We ran DFT-PBEsol on rutile VO2 in P4_2/mnm (under uniaxial strain of -2% in the [001] direction) and found that its mean atomic volume is 10 Å^3/atom. As measured, unstrained VO2 (P42/mnm) has a volume of 9.77 Å³/atom (diffraction).

When LaScCO in R3m is calculated with MACE-MPA-0 (machine-learned potential), the polycrystalline shear modulus in the Voigt-Reuss-Hill approximation is 62.36 GPa, the VRH-averaged elastic modulus E is 157.9 GPa, the stiffness matrix element C11 is 182.9 GPa, the stiffness matrix element C12 is 56.96 GPa, the stiffness matrix element C13 is 74.19 GPa and the stiffness matrix element C33 is 251.7 GPa.

When ordered Ge0.5Si2.5N4 in R-3m is calculated with PET-OMat-S (machine-learned potential), the formation energy is -0.8 eV atom⁻¹.

When Ba2HfReO6 in P4/mmm is calculated with SCAN, the DOS within ~0.2 eV of EF is 0.246 states/eV per atom.

When TaWSe2Te2 in P3m1 is calculated with DFT-r2SCAN, the DOS within ~0.2 eV of EF is 0.470 states/eV per atom.

We ran PBEsol0 on BaScBO3F2 in P-62c and found that its calculated Eg (direct) is 8.132 eV.

We ran DFT-PBEsol on ordered Si0.5Ge0.5 in P3m1 (-0.75% (0001) biaxial strain) and found that its strain energy Es is 1.530 meV atom⁻¹ and its average in-plane stress (σxx + σyy)/2 (tensile > 0) is -1.505 GPa.

When rhombohedral Bi in R-3m (at 6 GPa) is calculated with DFT (LDA) (remark: doubtful), the DOS within ~0.2 eV of EF is 0.072 states/eV per atom.